First-principles data

According to GGA-PBEsol, Ga2Mo2C [P63/mmc] has an atomic volume of 14.2 Å^3/atom. At the GGA-PBEsol level, Al2Ba3Ge2 [Immm] shows an incompressibility of 35 GPa. At the MGGAC level, Al4Zr2C5 [R-3m] shows a N(E) within ~0.4 eV of E_F of 0.141 states/eV per atom. According to r2SCAN+D3(BJ)-ATM, C10H10Cl2ZnN6O2 [P-1] (on the lattice of C10H10Cl2HgN6O2) has a hole effective mass m_h* harmonically averaged over directions of 3.123 m₀. At the PET-MAD-S 1.6 (machine-learned potential) level, Pb2Hg3Rb2S8 [P-1] shows an incompressibility of 16 GPa. According to PET-OMat-S (machine-learned potential), pyrite-type magnesium ditelluride has an atomic volume of 30.0 Å^3/atom. In the lab, it shows a volume of 28.89 Å³/atom (diffraction). At the GGA-PBEsol level, Sb [P4/mmm] shows a density of 7.036 g cm⁻³, an average nearest-neighbor distance of 3.047 Å, a unit-cell parameter a of 3.071 Å, a c-axis length of 3.047 Å and a mean distance between the antimony site and the 6 closest atoms of 3.063 Å. Experiment gives Sb (α, R-3m) a density of 6684 kg/m³ (293 K). According to GGA-PBEsol, CdZn2Hg3Se3Te3 [Cm] has an atomic volume of 29.3 Å^3/atom.